First-principles data

orthorhombic cadmium aluminate (CdAl2O4) (space group No. 62) by SevenNet-0 (machine-learned potential) => lowest optical phonon frequency at Γ (imaginary shown as negative) 65.41 1/cm
NaGaGeO4 (space group I-4) by PBEsol => atomic volume 14.3 A^3/atom
tetragonal KNaCs2Se2 (space group No. 99) by r2SCAN => atomic volume 40.5 A^3/atom
rhombohedral Ag3AuSe2 (space group No. 155), +1% uniaxial deformation along [11-20] by r2SCAN+SOC (remark: doubtful: the gap is so narrow that the bands may be crossed or inverted) => computed E_g^dir 0.715 eV [expt.: unstrained Ag3AuSe2 (I4132): band gap = 0.9 eV (powder, diffuse reflectance)]
Pd5Sn (space group R32) by PBEsol => lowest optical phonon frequency at Γ (imaginary shown as negative) 75.64 1/cm
orthorhombic Nb2Ga5Pd (space group No. 21) by PBEsol => electronic density of states near the Fermi level (within about 0.4 eV) 0.517 states/eV per atom, polycrystalline shear modulus in the Voigt-Reuss-Hill approximation 69.50 GPa, Young's modulus (Voigt–Reuss–Hill average) 180.3 GPa, ω_max(Γ) of the simulation cell 275.4 1/cm, E_mix (ref. NbPd3 and NbGa3, both I4/mmm) 11.71 meV per atom, Poisson's ratio (Hill) 0.297
AlB2-type hafnium diboride, +2.25% (10-10) biaxial strain by PBEsol (remark: without LO-TO splitting) => ω_max(Γ) 833 1/cm
Ge3C (space group R-3m) by PBEsol => lowest optical phonon frequency at Γ (imaginary shown as negative) 52.49 1/cm
tetragonal aluminum arsenate (AlAsO4) (space group No. 82), lattice fixed to that of AlPO4 by MACE-MPA-0 (machine-learned potential) => elastic stiffness coefficient c44 15.82 GPa, Poisson's ratio (Hill) 0.208, aggregate compressional wave velocity V_P 4.074 km s⁻¹, transverse elastic wave velocity in the polycrystal 2.474 km s⁻¹, θ_D^el 320.4 K
tetragonal NbVAu2 (space group No. 123) by PET-OMat-S (machine-learned potential) => K_0 157 GPa
Zr3S2Se2Te2 (space group P3m1) by rev-vdW-DF2 => ΔH_f -1.39 eV per atom
orthorhombic BeCdSeTe (space group No. 24) by PET-OMAD-S (machine-learned potential) => atomic volume 24.5 A^3/atom